{"compound": "N2 Nb1 Zr1", "space_group": "P6̄m2", "system": "(112̄0) face, 4.6-Å-thick slab", "method": "PBEsol", "specific surface energy [J m⁻²]": 2.67}
{"compound": "ordered Sn₀.₅Si₀.₅O₂", "space_group": "P2₁", "method": "SevenNet-l3i5 (machine-learned potential)", "heat of formation [eV/atom]": -2.04}
{"compound": "Ga1 In1 O3", "space_group": "R3c", "method": "PBE", "heat of formation [eV/atom]": -1.65}
{"compound": "Hf1 S1 Se1", "space_group": "P3m1", "system": "two-dimensional (2D) nanosheet, 3L", "method": "LDA", "cleavage energy [J m⁻²]": 0.22}
{"compound": "bismuth telluride (Bi₂Te₃)", "system": "neutral missing Te atom (v_Te) (6-fold site) in a sheet, supercell of 35 atoms", "method": "PBEsol", "distance between the outermost atomic planes [Å]": 7.501, "mean outward displacement of first-shell atoms from the defect site [Å]": -0.135, "maximum host-atom displacement [Å]": 0.146}
{"compound": "Cu1 Pd3", "space_group": "I4/mmm", "system": "(100) face, 3.8-Å-thick slab", "method": "PBEsol", "mean nearest-neighbour distance [Å]": 2.591, "z_max − z_min of the slab's atomic positions [Å]": 1.889, "shortest interatomic distance [Å]": 2.573}
{"compound": "HfRu", "space_group": "Cmmm", "system": "Au substituting for Ru, under -2% of biaxial strain in the (110) plane, 1 in 16", "method": "PBEsol", "electronic density of states near the Fermi level (within about 0.4 eV) [states/eV per atom]": 0.391}
{"compound": "zinc sulfide (ZnS)", "space_group": "P4₂/mnm", "system": "(001) face, 3.8-Å-thick slab", "method": "r2SCAN", "electron affinity χ [eV]": 2.98, "expt.": "ZnS (zincblende, F-43m): electron affinity 3.9 eV"}
{"compound": "3R-copper indium oxide", "system": "neutral missing O atom (v_O), pure-element reservoirs, 28-atom supercell", "method": "PBEsol", "ΔE_f [eV]": 3.72}
{"compound": "rutile titanium dioxide", "space_group": "P4₂/mnm", "system": "(100) face, 9.2-Å-thick slab", "method": "optB86b-vdW", "electron affinity χ [eV]": 5.44, "expt.": "TiO2 (rutile, P42/mnm): electron affinity 3.9 eV (approximate)"}
{"compound": "C2 Hf1 Nb1", "space_group": "R3̄m", "system": "Ti substituting for Nb (Ti_Nb), 1 out of 7", "method": "r2SCAN", "electronic density of states near the Fermi level (within about 0.4 eV) [states/eV per atom]": 0.276}
{"compound": "ordered Sn₀.₅Ge₀.₄Si₀.₁", "space_group": "Cm", "method": "PBE", "electronic density of states near the Fermi level (within about 0.4 eV) [states/eV per atom]": 0.093}
{"compound": "Ba2 O6 Pb1 Zr1", "space_group": "P4/mmm", "method": "SevenNet-l3i5 (machine-learned potential)", "volume [Å3/atom]": 15.9}
{"compound": "DyTaO4", "space_group": "P2/c", "method": "PBEsol", "remark": "not the ground state", "volume [Å3/atom]": 12.2, "expt.": "volume 12.36 Å³/atom (diffraction)"}
{"compound": "ordered MgSn₀.₅Si₀.₅N₂", "space_group": "I4̄", "system": "(100) face, 9.4-Å-thick slab", "method": "PBEsol", "electron affinity χ [eV]": 5.08}
{"compound": "galena (PbS)", "space_group": "Fm-3m", "system": "(110) surface, 8.5 Å film", "method": "PBE", "specific surface energy [J m⁻²]": 0.26}
{"compound": "ordered Na₀.₅Li₃.₅B₂O₅", "space_group": "P1", "method": "MACE-MPA-0 (machine-learned potential)", "Debye temperature from elastic wave velocities [K]": 548.1}
{"compound": "N2 Nb1 Ti1", "space_group": "I4₁/amd", "system": "(001) face, 6.4-Å-thick slab", "method": "PBEsol", "electronic density of states near the Fermi level (within about 0.2 eV) [states/eV per atom]": 0.504}
{"compound": "α-FeSO4", "space_group": "Cmcm", "method": "PBE+U", "largest on-site spin moment [Bohr magnetons]": 3.617, "expt.": "ordered moment 4.1 μB (CrVO4 type, for Fe)"}
{"compound": "As1 Ba1 Fe2 P1", "space_group": "I4mm", "system": "Sr substituting for Ba (Sr_Ba), 1 out of 5", "method": "r2SCAN", "a [Å]": 3.845, "lattice parameter c [Å]": 12.41, "average of the 22 shortest interatomic distances from the doping site [Å]": 3.629, "volume change per atom [%]": -1.299}
{"compound": "Ge2 Pd6 Si1", "space_group": "P6̄", "method": "r2SCAN", "electronic density of states near the Fermi level (within about 0.4 eV) [states/eV per atom]": 0.206}
{"compound": "In2TeSe", "space_group": "R3m", "system": "sheet, 3 layers", "method": "HSE06@PBE", "computed bandgap [eV]": 0.99}
{"compound": "C1 Ge1 O2 Si1", "space_group": "C222₁", "method": "HSE06@PBE", "computed bandgap [eV]": 3.43}
{"compound": "barium chloride (BaCl₂)", "system": "(110)-oriented film, ~10 Å thick, outermost Ba replaced by Ca", "method": "PBE", "ionization potential (IP) [eV]": 6.56}